With r2SCAN meta-GGA, we obtain for CsAg₂CeF₈ (I422) a magnetic moment of 0.08 μB per atom.
With r2SCAN meta-GGA, we obtain for KCoNpN₃ (P-1) a magnetic moment of 0.00 μB per atom.
Calculations on MoNi4Rh (F-43m) with r2SCAN meta-GGA yield a magnetic moment of 0.28 μB per atom.
Calculations on La₇Pd₂S₂ (Imm2) with r2SCAN meta-GGA yield a magnetic moment of 0.00 μB per atom.
With r2SCAN+U, we obtain for Rb2CrSnF6 (C2/m) a magnetic moment of 0.00 μB per atom.
With r2SCAN meta-GGA, we obtain for Co₂NiPdAl₄ (R-3m) a magnetic moment of 0.31 μB per atom.
With r2SCAN meta-GGA, we obtain for MnGa₁₂ (Im-3m) a magnetic moment of 0.00 μB per atom.
As measured, GdCo9Si4 (I4/mcm) has a saturation moment per atom of 0.3581 μB (polycrystal, 3 K, SQUID magnetometry). Calculations on GdCo9Si4 (I4/mcm) with r2SCAN meta-GGA yield a magnetic moment of 1.22 μB per atom.
With r2SCAN meta-GGA, we obtain for CoRuAl₂ (Fm-3m) a magnetic moment of 0.00 μB per atom.
With r2SCAN+U, we obtain for Na₃Ga₃VO₈ (C2/m) a magnetic moment of 0.00 μB per atom.
Calculations on Ni₂AlO₄ (Imma) with r2SCAN+U yield a magnetic moment of 0.14 μB per atom.
Calculations on RaYCuFeO₅ (P4mm) with r2SCAN+U yield a magnetic moment of 0.00 μB per atom.
Calculations on LaFe₁₂O₁₉ (lanthanum hexaferrite) (P6₃/mmc) with r2SCAN+U yield a magnetic moment of 0.59 μB per atom.
Calculations on polydymite (trinickel tetrasulfide) with r2SCAN meta-GGA yield a magnetic moment of 0.04 μB per atom.
Calculations on NbV₄Sn (F-43m) with r2SCAN meta-GGA yield a magnetic moment of 0.18 μB per atom.
Calculations on CeAgI4 (P2/m) with r2SCAN+rVV10 yield a magnetic moment of 0.17 μB per atom.
Calculations on Li₃Y₃MnS₈ (R-3m) with r2SCAN meta-GGA yield a magnetic moment of 0.00 μB per atom.
With r2SCAN+rVV10, we obtain for SnV4Te8 (F-43m) a magnetic moment of 0.60 μB per atom.
With r2SCAN meta-GGA, we obtain for TiCrNi₁₄ (P4/mmm) a magnetic moment of 0.27 μB per atom.
Calculations on UPu₃P₄ (Pm-3m) with r2SCAN meta-GGA yield a magnetic moment of 0.00 μB per atom.
Calculations on Cs₃CuF₇ (P4/mbm) with r2SCAN meta-GGA yield a magnetic moment of 0.01 μB per atom.
With r2SCAN+U+rVV10, we obtain for FeReBr₇ (Pc) a magnetic moment of 0.22 μB per atom.
Calculations on K₂ThNpO₆ (Fm-3m) with r2SCAN meta-GGA yield a magnetic moment of 0.00 μB per atom.
Calculations on TlCdMoF₆ (P-31c) with r2SCAN+U yield a magnetic moment of 0.33 μB per atom.
Calculations on Hf₂TiInC (P4/mmm) with r2SCAN meta-GGA yield a magnetic moment of 0.00 μB per atom.
Calculations on VRhGa (P6₃/mmc) with r2SCAN meta-GGA yield a magnetic moment of 0.00 μB per atom.
Calculations on BiRuO₄ (C2/c) with r2SCAN meta-GGA yield a magnetic moment of 0.00 μB per atom.
Calculations on TiNb3(PO4)6 (P1) with r2SCAN+U yield a magnetic moment of 0.03 μB per atom.
Calculations on ZnAuO2 (R-3m) with r2SCAN meta-GGA yield a magnetic moment of 0.00 μB per atom.
Calculations on C₁₂H₁₆FeN₂O₈ (C2/m) with r2SCAN+rVV10 yield a magnetic moment of 0.00 μB per atom.
In experiments on Rh2MnGe (Fm-3m), the net moment is 1.16 μB/atom. Calculations on Heusler Rh₂MnGe (Fm-3m) with r2SCAN meta-GGA yield a magnetic moment of 1.25 μB per atom.
Calculations on PbGa₂UI₈ (P2/m) with r2SCAN+U yield a magnetic moment of 0.00 μB per atom.